* Gd5Ru2O12 in C2/m: r2SCAN density 7.59 g/cm³, energy above competing phases -27 meV/atom, cohesive energy 6.44 eV/atom
* CaAl2O(BO3)2 in R-3c: r2SCAN shear modulus 40 GPa, Young's modulus 106 GPa
* CsAgTeS3 in P213: r2SCAN+rVV10 bulk modulus 14 GPa
* tetragonal LaVO4 in I41/amd, non-spin-polarized: r2SCAN volume 15.2 Å³ per atom; vs experiment: LaVO4 (P21/c): volume = 13.90 Å³/atom (293 K, diffraction)
* NiRh2 in Immm: r2SCAN shear modulus 115 GPa, Young's modulus 296 GPa
* alpha-WB: PBEsol magnetic moment 0.00 μB per atom
* ThNb2O7 in Cmcm, (001) surface: r2SCAN surface energy 0.84 J/m²
* Re2Al(107) surface in I4/mmm: RPBE work function 4.16 eV
* VNi2Ir in I4/mmm: r2SCAN bulk modulus 259 GPa
* Sr3Pd2Ga9(010) surface in Immm: r2SCAN+rVV10 surface energy 0.97 J/m²
* Y5CS4 in I4/m: r2SCAN+rVV10 magnetic moment 0.00 μB per atom
* Sc3PN in Pnma, (210) surface: r2SCAN work function 2.94 eV
* Ti3GeO8(101) surface in C222: band alignment (HSE06, as a correction to r2SCAN) (remark: about 1.0 eV less on a face of like energy) barrier for holes from GaAs by HSE06 3.03 eV
* TiTa8 in I4/mmm: r2SCAN volume 17.9 Å³ per atom
* L12 Pt3Cu in Pm-3m: r2SCAN shear modulus 77 GPa, Young's modulus 209 GPa
* Mg3CdS4 in P-43m: r2SCAN electronic permittivity by r2SCAN 4.13
* Sr6Ru3O14 in P3: r2SCAN+rVV10 volume 15.1 Å³ per atom
* Mg4TiN4 in P-1: r2SCAN elongation of the equilibrium shape 1.07, flatness of the equilibrium shape 1.119, share of the equilibrium shape on its main form of face 17 %, mean surface energy of the equilibrium shape 1.56 J/m², formation energy of a 5 nm particle -1.022 eV per atom, sphericity of the equilibrium shape 0.91
* Cu3BSe4(110) surface in I-42m: r2SCAN surface energy 0.45 J/m²
* Ni4Pb3Sn in Pmmn: r2SCAN formation energy 0.01 eV per atom
* ZrTiO4 in P21212: r2SCAN static dielectric constant 72.9; vs experiment: ZrTiO4 (Pbcn): static permittivity = 43.1 (ceramic, cation-disordered, at 8.25 GHz)
* Pb2Pa2O7 in Cmmm: HSE06 calculated least direct gap 3.77 eV
* V6MnSi(210) surface in Pm-3: r2SCAN adsorption energy of whole H2O in r2SCAN -1.07 eV
* WRu3 in P-6m2: r2SCAN+rVV10 magnetic moment 0.00 μB per atom